Computed values

Crystal  Symmetry  Case  Method  Volume per atom [Å³ per atom]  measured
F  #166  -  PET-MAD-S 1.6+D3(BJ) (machine-learned potential)  14.7  -
Sn3Ge3N8  #166  -  PET-MAD-S 1.6 (machine-learned potential)  11.5  -
WTaNbAl9  #42  -  DFT-LDA  15.1  -
La3Zn3Si2Ge  #155  -  PET-OMAD-S (machine-learned potential)  21.9  -
BaSr2Mn2O8  #160  -  PET-OMat-S (machine-learned potential)  15.0  -
Pt4Si3Ge  #160  -  PET-OMAD-S (machine-learned potential)  15.1  -
TlPbTeI  #160  -  rSCAN  39.4  -
AsNO  #145  -  GGA-PBEsol  13.3  -
SbAl3P4  P3m1  -  GFN1-xTB (tight binding)  22.5  -
CdZn2SSe2  #44  -  r2SCAN+D4  23.2  -
V5Ni  #65  6 GPa  DFT-LDA  11.9  -
Co2Ni3Ag  P4/mmm  +1.5% biaxial strain in the (001) plane  r²SCAN  11.9  -
Cs5CuSb2  #166  -  GGA-PBEsol  42.3  -
InGa3P2Sb2  #115  -  r2SCANh+SOC  25.6  -
AgNiP  P4/nmm  -  PET-OMat-S (machine-learned potential)  14.5  -
LuCuO2  R-3m  -1% biaxial strain in the (10-10) plane  MS0  14.4  -
CuS  #186  -  r²SCAN  17.2  CuS (P63/mmc): volume 17.01 Å³/atom (diffraction)
CaAl2Si2O8  P-3  -  r2SCAN+rVV10  12.7  CaAl2Si2O8 (P-1): volume 12.86 Å³/atom (diffraction)
Hf2S  #194  -  r²SCAN  19.4  -
Ti3Co4Zn  #166  -  MACE-MPA-0 (machine-learned potential)  12.8  -
BiAsSe2Te  P21/m  at 3 GPa  rVV10  27.3  -
Li3InAl2Te6  #82  -  optB88-vdW  31.2  -
Ca3SiO  #74  (001) in-plane biaxial strain of -2%  HSE  20.2  unstrained Ca3SiO (Pnma): volume 20.98 Å³/atom (diffraction)
LiSr2PO  #123  -  r²SCAN  20.5  -